Simulation summary

r2SCAN predicts that RuCuNiAl$_{3}$ (P3m1) has a density of 6.647 g/cm³, a mean distance to the nearest neighbour of 2.513 Å, a lattice constant a of 4.136 Å, a lattice constant c of 5.131 Å and a mean distance from the Cu site to its 8 nearest neighbours of 2.545 Å. PBEsol gives BaAlCuAs$_{2}$ (I$\bar{4}$m2) a lowest optical phonon at the zone centre (negative if imaginary) of 59.18 cm⁻¹. PBEsol gives AuInS$_{2}$ (R$\bar{3}$m) an electron effective mass of 0.19 m_e. PBEsol gives HfPtCu$_{2}$ (P4/mmm) a density of states within about 0.2 eV of the Fermi level of 0.920 states/eV per atom. PET-OMAD-S (machine-learned potential) predicts that Y$_{2}$IrGa$_{3}$ (Cm) has a bulk modulus of 95 GPa. HSE06 predicts that Lu$_{6}$CoO$_{12}$ (R$\bar{3}$) has a volume of 12.4 Å³/atom. rev-vdW-DF2 gives RuAsP (Pmn2$_{1}$) a hole mass (harmonic mean over directions) of 0.309 m_e. PBEsol predicts that K$_{3}$HCl$_{2}$ (P$\bar{3}$m1) has a static dielectric constant of 6.3. r2SCAN predicts that Cs2NaIrF6 (Fm-3m) has a mean lattice thermal conductivity at 300 K of 1.684 W/(m K) and a mean lattice thermal conductivity at 300 K with a single isotope of each element of 1.684 W/(m K). PBEsol gives Cd$_{2}$Pb$_{2}$SSe$_{2}$Te (Amm2) a hole mass (harmonic mean over directions) of 0.575 m_e. r2SCAN gives Ag$_{3}$Co$_{3}$SeS$_{5}$ (Cm) a mean distance from S to its 4 nearest neighbours of 2.291 Å and a mean distance from Se to its 4 nearest neighbours of 2.369 Å. PBEsol gives Ge$_{2}$W (I4/mmm) a formation energy of -0.03 eV/atom. r²SCAN+D3(BJ)+SOC predicts that Zr$_{2}$VS$_{2}$Se$_{4}$ (P3m1) has a density of states within about 0.2 eV of the Fermi level of 0.248 states/eV per atom, a largest spin moment on one atom of 1.483 μB and a largest orbital moment on one atom, in size of 0.029 μB. PBEsol gives MgTiRhGa (F$\bar{4}$3m) a calculated smallest direct gap of 1.308 eV. PBEsol+D3(BJ) gives Ga2Al2As3Sb (Cmm2) (remark: doubtful: it includes the strain energy of another functional's geometry) a formation energy of -0.22 eV/atom. PET-MAD-S 1.6 (machine-learned potential) gives Na3Ba2CaP2Sb (Amm2) a formation energy of -1.00 eV/atom. PET-MAD-S 1.6 (machine-learned potential) gives KYIn$_{2}$I$_{5}$Cl (P1) (remark: without LO-TO splitting) a highest zone-center phonon of 250 cm-1. PBEsol gives Zr$_{3}$SiSe (Cmcm) a bulk modulus of 126 GPa. r2SCAN gives La$_{2}$RuAlO$_{6}$ (R$\bar{3}$) a volume of 11.7 Å³/atom. r²SCAN+SOC predicts that tetragonal SrLaNi2N2 (P-4m2) has a magnetic moment of 0.17 μB/atom. WC gives Sn$_{2}$Ge$_{2}$S$_{3}$Se (Cm) (remark: doubtful: it includes the strain energy of another functional's geometry) a formation energy of -0.36 eV/atom. r2SCAN gives YCrF6 (R-3) a largest spin moment on one atom of 2.546 μB. TASK predicts that Sr4MgCdP2As2 (Pm) has an electron effective mass of 0.33 m_e. rev-vdW-DF2 predicts that WSn (I4/mmm) has a volume of 21.4 Å³/atom. PBEsol predicts that ScZrCoZn (P4mm) has a volume of 16.5 Å³/atom. HSE06 predicts that ordered AlP$_{0.25}$As$_{0.75}$ (Pmm2) (on the lattice of Ga4PAs3) has a calculated smallest direct gap of 2.103 eV. LDA gives Ag3CuS2 (R-3m) a volume of 22.6 Å³/atom. In the lab, Ag3CuS2 (I41/amd) shows a volume of 18.41 Å³/atom (diffraction). HSE06 predicts that Zr$_{3}$In (P6$_{3}$/mmc) (remark: without LO-TO splitting) has a highest zone-center phonon of 208 cm-1. HSE06 predicts that Cs$_{3}$RbPb$_{4}$Br$_{12}$ (Pm) (remark: doubtful: it includes the strain energy of another functional's geometry) has an energy of mixing from CsPbBr3 and RbPbBr3 in the Pnma structure of 0.034 meV/atom. rVV10 predicts that iron(II) sulfide (P4/nmm) has a density of states within about 0.2 eV of the Fermi level of 0.550 states/eV per atom and a mean Fermi velocity of 2.972 10⁵ m/s. HSE06 gives RhZr2 (I4/mcm) a density of states within about 0.2 eV of the Fermi level of 0.871 states/eV per atom. HSE06 predicts that Y$_{2}$Co$_{4}$SiGeAs$_{2}$ (Amm2) has a calculated band gap of 0.00 eV.